Calculated properties

| crystal | symmetry | theory | remark | result | experimental value |
|---|---|---|---|---|---|
| Fe3Al2Si3O12 | Ia-3d | B3LYP | - | cell volume per atom 10 Å³ per atom | volume = 9.57 Å³/atom (293 K, diffraction) |
| PtCe | Cmcm, #63 | hybrid DFT (HSE06) | - | magnetization M 0.6 μB/atom | - |
| tetragonal VNdO4 | - | HSE06+D3 | 4f levels left out | theoretical direct gap Eg^dir 4.63 eV | band gap = 3.72 eV (zircon, single crystal, optical absorption) |
| Pb2(VO)3(SeO3)5 | Pnma | r2SCAN+U | - | spin magnetic moment of V 0.72 μB | - |